Simulation summary

Cd2MgTe3 [Cmc2_1, no. 36], -2.25% [001] uniaxial strain by hybrid DFT (HSE06) → calculated band gap 2.14 eV
delafossite PdCoO2 [R-3m], at 7.5 GPa by HISS → calculated band gap 0.00 eV; vs expt.: PdCoO2 (R-3m) at ambient pressure: band gap = 0 eV (a metal, no gap)
InPt2W [P4/mmm, no. 123] by HSE12s+SOC → calculated band gap 0.00 eV
Mn10PbSi [C2/m] by DFT-PBEsol (remark: doubtful) → calculated band gap 0.00 eV
CoTaGe [F-43m, no. 216] by DFT (r2SCAN) → calculated band gap 1.39 eV
PtNi5B6 [Cm, no. 8] by hybrid DFT (HSE06) → calculated band gap 0.00 eV
SnSr4Te5 [I4/mmm, no. 139], ε = +1.5% along [001], all other strain components zero by hybrid DFT (HSE06) → calculated band gap 1.21 eV
Pt9Ti2Hf [P-3m1, no. 164] by hybrid DFT (HSE06) → calculated band gap 0.00 eV
Ga5PAs3Sb [Imm2, no. 44], with the lattice vectors of Al5PAs3Sb by hybrid DFT (HSE06) → calculated band gap 1.10 eV
WNbGe2Si2 [Cm] by HSE12s+SOC → calculated band gap 0.00 eV
GaNiP [F-43m, no. 216] by WC → calculated band gap 0.00 eV
ordered Ge0.75Si0.25O2 [Pmmm, no. 47] by DD-RSH-CAM → calculated band gap 6.27 eV
SnZnZrCd [Pmmm, no. 47] by DFT (LDA) → calculated band gap 0.00 eV
Al2In2NP3 [Pmm2, no. 25], +1.5% [010] uniaxial strain by hybrid DFT (HSE06) → calculated band gap 0.82 eV
InAl3P3As [Amm2], at 1 GPa by DFT-PBEsol → calculated band gap 0.78 eV
zinc-blende MgSe [F-43m, no. 216] by HSE03 → calculated band gap 3.44 eV; vs expt.: band gap = 4.0 eV (zincblende)